Computed values

formula  space group  case  method  remark  result  lab value
ordered SrZr₀.₅Ti₀.₅O₃  Fm-3m  -  DFT (PBEsol)  -  density 5.275 g/cm³; mean distance to the nearest neighbour 2.137 Å; lattice constant a 8.024 Å; mean distance from the Sr site to its 8 nearest neighbours 2.837 Å  -
cubic perovskite STO  -  [001] axis strained uniaxially by -1%  DFT (LDA)  -  energy relative to the unstrained cell 1.284 meV/atom; uniaxial stress, positive in tension -3.482 GPa  -
CoRuTaTi  P4mm  biaxial ε∥ = +2%, (110) plane  DFT (PBE)  -  density of states within about 0.2 eV of the Fermi level 0.702 states/eV per atom; spin polarisation near the Fermi level 28.37 %; largest spin moment on one atom 1.322 μB; energy relative to the unstrained cell 10.90 meV/atom; mean in-plane stress, positive in tension 5.856 GPa  -
Ru5Pt  Pmmn  +1.5% biaxial strain in the (001) plane  DFT (r2SCAN)  -  calculated band gap 0.00 eV  -
ordered GaSe₀.₇₅S₀.₂₅  P3m1  -  PBE+D3(BJ)  -  elastic constant C33 35.66 GPa; elastic constant C44 10.65 GPa  -
ordered Ta₀.₂₅Nb₀.₇₅Sb  Pmm2  -  MACE-MPA-0+D3(BJ) (machine-learned potential)  -  volume 20.8 Å³ per atom  -
Ge₂Si  I-4m2  biaxial ε∥ = +2%, (110) plane  DFT (LDA)  doubtful: the gap is so narrow that the bands may be crossed or inverted  calculated band gap 0.11 eV  -
HFeO2  Cmcm  -  WC  not the ground state; doubtful: it includes the strain energy of another functional's geometry  energy of formation -1.21 eV per atom  formation enthalpy -549.6 kJ/mol (powder, 298.15 K, acid-solution calorimetry)
BiGaIn₂O₆  R3  -  GW (G0W0 from PBE)  -  calculated band gap 2.72 eV  -
lanthanum niobate (LaNbO₄)  Pmc2₁  -  PBEsol+U  -  calculated smallest direct gap 2.864 eV  LaNbO4 (C2/c): optical gap 4.35 eV (from a fit that allows for excitons, at an unstated temperature, by diffuse reflectance, on a powder)
TiNiSi  F-43m  -  PBE+SOC  -  bulk modulus 157 GPa  -
CuPt  Pm-3m  12 GPa  DFT (r2SCAN)  -  volume 12.8 Å³ per atom  -
HfZrS4  P-3m1  -  PET-MAD-S 1.6+D3(BJ) (machine-learned potential)  -  volume 22.5 Å³ per atom  -
Ni2InSb3O8  Ama2  -  PBE+U  -  largest spin moment on one atom 1.790 μB  -
ordered Mg₀.₅Zn₀.₅O  Ima2  -  PBE+D3(BJ)  -  energy relative to the Cmmm order -2.320 meV/atom  -
Ge₄Ni₃Pd  Pm  [001] axis strained uniaxially by -1.5%  SevenNet-0 (machine-learned potential)  -  energy relative to the unstrained cell 0.574 meV/atom; uniaxial stress, positive in tension -0.855 GPa  -
ordered Ti₀.₅Zr₀.₅SSe  -  atomically thin sheet  DFT (PBE)  -  mean distance to the nearest neighbour 2.521 Å; height between the outermost atoms 3.272 Å; lattice constant a 3.597 Å; lattice constant b 6.254 Å; mean distance from the Zr site to its 6 nearest neighbours 2.635 Å  -
Co₄GaMn₂Sn  R-3m  -  MACE-MPA-0 (machine-learned potential)  -  shear modulus (Hill average) 79.85 GPa; Young's modulus (Hill average) 206.2 GPa; elastic constant C11 310.3 GPa; elastic constant C12 107.1 GPa; elastic constant C13 78.07 GPa; elastic constant C33 335.0 GPa  -
rock-salt SrTe  Fm-3m  +1.6% biaxial strain in the (001) plane, other dimensions held  DFT (PBE)  -  hole mass (harmonic mean over directions) 0.354 m_e; energy relative to the unstrained cell 5.688 meV/atom; mean in-plane stress, positive in tension 1.331 GPa  -
MnP-type iron arsenide  Pnma  biaxial ε∥ = +3%, (001) plane  DFT (PBEsol)  -  lattice constant a 5.544 Å; lattice constant b 3.315 Å; lattice constant c 5.825 Å; density 8.112 g/cm³; mean distance to the nearest neighbour 2.324 Å; shortest distance from Fe to its first shell of neighbours 2.324 Å  FeAs (Pnma): a = 5.456, b = 3.328, c = 6.031 Å (4 K, neutron powder diffraction, on the paper's own axes); unstrained FeAs (Pnma): density 7.83 g/cm³
NbO₅Ta  Cmcm  -  DFT (PBE)  -  volume 19.2 Å³ per atom  -
stannite-type copper cadmium tin selenide  -  -  hybrid DFT (HSE06)  -  calculated band gap 0.60 eV  band gap 0.89 eV (tetragonal)
GeHf₂Se₈Zr  R3m  -  DFT (PBE)  -  volume 23.0 Å³ per atom  -
AlCoNiPt  Pmmm  uniaxially strained by +2% along [001], zero transverse strain  EAM (force field)  -  energy relative to the unstrained cell 2.945 meV/atom; uniaxial stress, positive in tension 3.618 GPa  -